DFT results

alpha-mercury sulfide by rVV10 -> calculated widest DOS gap near the Fermi level EF 1.142 eV, calculated HOMO-LUMO gap 1.142 eV; vs experimental value: band gap 2.0 eV
Sc4NiCu2Ga in R-3m, rhombohedral, Vac_Ga (q = 0) center, periodic cell with 32 atoms by HSEsol -> DOS within ~0.4 eV of EF 0.503 states/eV per atom
In2Ga2P3As in Pm, monoclinic, Ge_In center (site 1 of 4), substitution level 1/8 by r²SCAN+rVV10 (remark: doubtful: it includes the strain energy of another functional's geometry) -> energy of substitution 1.41 eV
Fe2Al, (0001) surface slab, thickness ≈ 10 Å, indexed as {111} in the underlying cubic cell, Co substituted for the outermost Fe by PBEsol+DMFT -> highest long-lived on-site d-electron moment in the paramagnetic (PM) phase 1.579 μB, largest instantaneous d-shell moment m_inst 2.198 μB
AuCu2Zn in Pmmm, (110) surface, 13.1 Å film by GGA-PBEsol -> DOS within ~0.2 eV of EF 0.292 states/eV per atom
Ta2Ti3C5(001) surface in Immm, orthorhombic, film 7.7 angstroms in thickness by MS0 -> calculated band-gap energy 0.00 eV
CaIrGaAl in R3m by GGA-PBEsol -> DOS within ~0.2 eV of EF 0.398 states/eV per atom, mean Fermi velocity ⟨vF⟩ 5.329 10⁵ m/s, G_VRH 38.52 GPa, polycrystalline Young's modulus (Hill) 98.79 GPa, c11 183.6 GPa, c12 82.52 GPa
Sc3NiGa3Si2 in P31m, trigonal, Vac_Si (q = 0) center, vs. pure elements, 27 atoms/cell by r²SCAN+SOC (remark: doubtful: it includes the strain energy of another functional's geometry) -> defect formation enthalpy ΔHf 1.25 eV